Calculated properties

| Crystal | Space group | System | measured | Functional | Remark | Static ε_r |
|---|---|---|---|---|---|---|
| RhPTe | P213, No. 198 | - | - | DFT (PBEsol) | doubtful | 28.9 |
| Ca3PbF8 | Pm-3m | +0.8% biaxial strain in the (001) plane | - | DFT (PBEsol) | - | 11.6 |
| BaLaZnNbO6 | P1 | - | - | DFT (PBEsol) | - | 36.8 |
| CuAl3As2Se2 | P-4m2, No. 115 | constrained to the CuAl3As2Te2 lattice | - | r2SCAN meta-GGA | doubtful | 11.2 |
| AgInC4N4 | P-43m, No. 215 | - | - | DFT (PBEsol) | - | 3.1 |
| wurtzite BP | - | - | BP (F-43m): static permittivity = 11 | DFT-LDA | - | 9.3 |
| Sc2InAl2GaN6 | Pm, No. 6 | - | - | DFT (PBEsol) | - | 39.4 |
| wurtzite GaP | - | +1.5% biaxial strain parallel to (11-20), zero out-of-plane strain | unstrained GaP (zincblende, F-43m): static permittivity = 11.1 (298 K) | r2SCAN meta-GGA | - | 11.5 |
| ordered Al0.5Ga0.5N | R3m, No. 160 | -1.6% isotropic strain within the (0001) plane | - | r2SCAN meta-GGA | - | 8.6 |
| MgCaO2 | R-3m, No. 166 | -2.4% biaxial strain parallel to (0001), zero out-of-plane strain | - | DFT (PBEsol) | - | 12.0 |
| TlI | Fm-3m | on the lattice of TlAt | unstrained TlI (orthorhombic, Cmcm): static permittivity = 20.7 (293 K, at 10 kHz) | DFT (PBEsol) | - | 20.5 |
| PbTi2SnO6 | Amm2, No. 38 | +3.6% isotropic strain within the (001) plane | - | r2SCAN meta-GGA | - | 75.3 |
| SrB2SiS6 | P1, No. 1 | constrained to the BaB2SiS6 lattice | - | r2SCAN meta-GGA | - | 12.6 |
| Ba3Sr3As2PBr3 | Cm, No. 8 | +1.2% isotropic strain within the (010) plane | - | DFT (PBEsol) | doubtful | 14.5 |
| CuAlS2 | P63/mmc, No. 194 | - | CuAlS2 (I-42d): static permittivity = 7.78 (average over crystal directions) | DFT (PBEsol) | - | 10.0 |
| BaCu2GeS4 | P3121, No. 152 | -0.8% isotropic strain within the (0001) plane | - | DFT (PBEsol) | doubtful | 11.6 |
| wolframite-type ScTaO4 | P2/c | - | - | r²SCAN+D3(BJ) | - | 21.8 |
| InGaSSe2 | Cc | -1% biaxial strain in the (010) plane | - | DFT (PBEsol) | doubtful | 12.4 |
| K2ScF5 | P4/mmm, No. 123 | - | - | r2SCAN meta-GGA | - | 12.5 |
| Ag2TlBiCl6 | R3, No. 146 | +2% isotropic strain within the (0001) plane | - | r2SCAN meta-GGA | - | 14.1 |
| K2S | Pnma | - | - | r2SCAN meta-GGA | - | 8.3 |
| RbScPH | P63mc, No. 186 | - | - | DFT (PBEsol) | - | 8.9 |
| KInO2 | P63/mmc, No. 194 | - | - | DFT (PBEsol) | - | 10.1 |
| CsTlSe | C2/m, No. 12 | - | - | DFT (PBEsol) | - | 10.5 |
| Cs2KLa3Te6 | C2/m, No. 12 | - | - | DFT (PBEsol) | - | 13.3 |
| ordered ZnS0.75Te0.25 | Cm, No. 8 | - | - | r2SCAN meta-GGA | - | 9.3 |
| Sr2ZnO2ClBr | I4mm, No. 107 | - | - | DFT (PBEsol) | - | 11.8 |
| HfZrO4 | Pc | +0.5% biaxial strain in the (001) plane | Hf0.5Zr0.5O2 (alloy, Pca21): static permittivity = 33.66 (at 100 kHz, 12 nm ALD ferroelectric film between TiN electrodes, annealed at 500 °C, from butterfly-shaped voltage sweep, capacitance-voltage) | DFT (PBEsol) | - | 24.7 |
| Hf3Ge3N8 | R-3m, No. 166 | +3% biaxial strain parallel to (11-20), zero out-of-plane strain | - | DFT (PBEsol) | - | 40.2 |
| PbCd3Se2S2 | C2 | - | - | DFT (PBEsol) | - | 11.7 |
| ordered NaCaAs0.5P0.5 | P-4m2, No. 115 | - | - | r²SCAN+D3(BJ) | - | 9.2 |
| ordered MgS0.25Se0.25Te0.5 | Amm2, No. 38 | - | - | DFT (PBEsol) | - | 7.7 |